First-principles data

| formula | symmetry | case | measured | theory | remark | mean atomic volume [Å3/atom] |
|---|---|---|---|---|---|---|
| K2YTe2F | Cmmm | - | - | PET-MAD-S 1.6 (machine-learned potential) | - | 31.2 |
| NiPdSi2 | P21, no. 4 | under 8 GPa | - | GGA-PBEsol | - | 12.1 |
| hcp cadmium metal | P63/mmc, no. 194 | (0001) plane strained biaxially by -3% | unstrained Cd (P63/mmc): volume 21.59 Å³/atom (diffraction) | GGA-PBEsol | doubtful: the k-mesh, or the interpolation on it, may be too coarse | 19.9 |
| lanthanum oxytelluride (La2O2Te) | I4/mmm, no. 139 | (001) plane strained biaxially by -2% | unstrained La2O2Te (I4/mmm): volume 22.13 Å³/atom (diffraction) | PET-OMat-S (machine-learned potential) | - | 22.1 |